Crystal  Space group  Case  Theory  Remark  Result  experiment
V2Pd  Fd-3m  neutral V-on-Pd antisite, 24-atom cell, V-rich  DFT-HSE06  doubtful: it includes the strain energy of another functional's geometry  ΔE$_{f}$ 0.5 eV  -
LaCuGa$_{3}$  Fmm2  -  DFT-r2SCAN  -  V/N 19 Å^3/atom  LaCuGa3 (I4mm): volume 19.17 Å³/atom (293 K, diffraction)
CaNi5In  C2/m  Ag substituting for Ni (6-fold site), 1 in 30  DFT-r2SCAN  -  substitution energy 0.5 eV  -
WMoRuNi  Pmm2  Ti substituting for Mo, 1 in 8  MACE-MPA-0 (machine-learned potential)  -  substitution energy -0.7 eV  -
L12 Pt3Ag  Pm-3m  (311) surface, 7.1 Å film  PET-OMat-S (machine-learned potential)  -  γ$_{surf}$ 1.6 J/m²  -
InGa$_{5}$As$_{5}$Sb  Pm  neutral copper at an interstitial site, 24-atom cell  DFT-r2SCAN  -  largest displacement of a host atom 0.223 Å  -
Rb$_{2}$CaSn$_{2}$Se$_{4}$(0 1 0)  C2/m  6.2 Å film  DFT-r2SCAN  doubtful: the cell's symmetry or starting geometry may have kept it from a lower structure  average nearest-neighbour interatomic distance 2.776 Å; slab thickness between the outermost nuclei 4.264 Å; min. internuclear distance 2.459 Å  -
BeSiSb$_{2}$  I$\bar{4}$2d  -  DFT (LDA)  -  hole effective mass m$_{h}$* harmonically averaged over directions 0.157 m0  -
Pb$_{3}$SeTe$_{2}$(1 0 0)  Pmmn  6.7 Å film  DFT (LDA)  -  work function Φ 4.5 eV  -
HfIrSn  F-43m  (110) surface, 11.1 Å film  r2SCAN+SOC  -  density of electronic states g(E) within roughly 0.2 eV on either side of the Fermi level 0.818 states/eV per atom  -
NiIn$_{2}$Te$_{4}$  I$\bar{4}$  neutral vacant indium site (site 2 of 2), 35-atom cell, from the pure elements  AM05  doubtful: it includes the strain energy of another functional's geometry  ΔE$_{f}$ 1.4 eV  -
GaS  R$\bar{3}$m  molybdenum-for-sulfur substitution, 1 in 14  DFT-HSE06  doubtful: it includes the strain energy of another functional's geometry  substitution energy 5.6 eV  -
Pt$_{4}$SeS$_{3}$O$_{16}$  Imm2  -  DFT-r2SCAN  -  hole effective mass m$_{h}$* harmonically averaged over directions 2.889 m0  -
CoSb$_{2}$O$_{3}$Br$_{2}$  P$\bar{1}$  -  DFT-r2SCAN  not the ground state; doubtful  hole effective mass m$_{h}$* harmonically averaged over directions 2.022 m0  -
Sn$_{4}$SeS$_{3}$C$_{4}$N$_{4}$F$_{4}$  Pm  -  r2SCAN+rVV10  -  formation energy -0.7 eV/atom  -
SrEuCa$_{12}$  R$\bar{3}$  -  DFT-r2SCAN  -  V/N 44 Å^3/atom  -
BaLaAuTe$_{3}$  Cmcm  magnesium-for-gold substitution, 1 in 6  DFT-HSE06  -  calculated maximum gap around the Fermi energy 1.437 eV; calculated energy of the lowest unoccupied state relative to the highest occupied state 0.000 eV  -
TaPtS$_{2}$Se$_{2}$  Cm  atomically thin sheet, 2 layers  r2SCAN+D3(BJ)  -  cleavage energy E$_{cl}$ 0.5 J/m²  -
TaWMo2Se8  Imm2  Ga substituting for Mo, 1 in 4  HSE06+D3(BJ)  doubtful: the cells may differ in a second way, such as a distortion that only some of them made, so their differences needn't come from the stated change  density of electronic states g(E) within roughly 0.4 eV on either side of the Fermi level 0.289 states/eV per atom  -
CdHg2ZnS4  R3m  neutral S vacancy (next to 1 Hg and 3 Zn), 32-atom cell  rMS-RPBEl  -  calculated maximum gap around the Fermi energy 0.896 eV; calculated energy of the lowest unoccupied state relative to the highest occupied state 0.896 eV  -
In$_{5}$AlP$_{5}$As  Cm  -  DFT-r2SCAN  -  lattice parameter along the a axis 13.74 Å; unit-cell edge length b 4.144 Å; cell length c 11.74 Å  -
CaSn2Te3  P-3m1  (10-10) surface, 15.4 Å film  DFT-HSE06  -  average nearest-neighbour interatomic distance 3.016 Å; slab thickness between the outermost nuclei 14.46 Å; min. internuclear distance 2.820 Å  -
SnGe5SSe5  Pm  Te substituting for Se (site 5 of 5), 1 in 10  mBEEF  -  calculated maximum gap around the Fermi energy 0.329 eV; calculated energy of the lowest unoccupied state relative to the highest occupied state 0.329 eV  -
MnFe$_{6}$Ge  P$\bar{6}$m2  chromium-for-iron substitution (site 2 of 2), 1 in 18  DFT-PBEsol  doubtful  substitution energy 0.3 eV  -